We ran r2SCAN on Sn2ZnBeAs4 in I-4 and found that its hole effective mass mh* harmonically averaged over directions is 0.127 m₀.

When Sn3TaTeSe7 in Pm is calculated with HSE06+D3(BJ), the DOS within ~0.4 eV of EF is 0.169 states/eV per atom.

We ran PBEsol on Cd2Cu2Ba2S5 in C2/m and found that its transverse acoustic velocity vT in polycrystalline form is 2.110 km s⁻¹ and its θD^el is 249.6 K.

We ran r2SCAN on PbCuHf in Pnma (-1% biaxial strain parallel to (100)) and found that its longest Hf bond length in the first coordination shell is 3.349 Å and its (100) out-of-plane strain is 0.947 %.

When TiN in Pm-3m is calculated with PBEsol, the mean atomic volume is 11 Å3/atom. Measurements on TiN (Fm-3m) find a volume of 9.49 Å³/atom (diffraction).

We ran LDA on BiAuAs in P2_13 and found that its DOS within ~0.4 eV of EF is 0.420 states/eV per atom.

When PbZrBaO5 in C2/c (+1% equibiaxial strain in (100), other strain components zero) is calculated with HSE06, the mean NN distance is 2.132 Å, the shortest Pb–neighbor distance in the first coordination shell is 2.046 Å and the longest Pb bond length in the first coordination shell is 2.055 Å.

We ran r2SCAN on AlPdLu in Pnma (-1.5% strain applied along the [001] axis) and found that its mean atomic volume is 19 Å3/atom.